{"compound": "8H-ZnS", "method": "Stillinger-Weber (force field)", "volume [Å³ per atom]": 19.7, "experiment": "volume 19.71 Å³/atom (8-layer polytype, diffraction)"}
{"compound": "TaSbO5", "space_group": "#107", "system": "P = 3 GPa", "method": "SevenNet-0 (machine-learned potential)", "volume [Å³ per atom]": 18.3}
{"compound": "rock-salt CdTe", "method": "rSCAN", "volume [Å³ per atom]": 28.0, "experiment": "CdTe (F-43m): volume 34.01 Å³/atom (diffraction)"}
{"compound": "Fe2PtPd9", "space_group": "#123", "method": "PET-OMat-S (machine-learned potential)", "volume [Å³ per atom]": 14.9}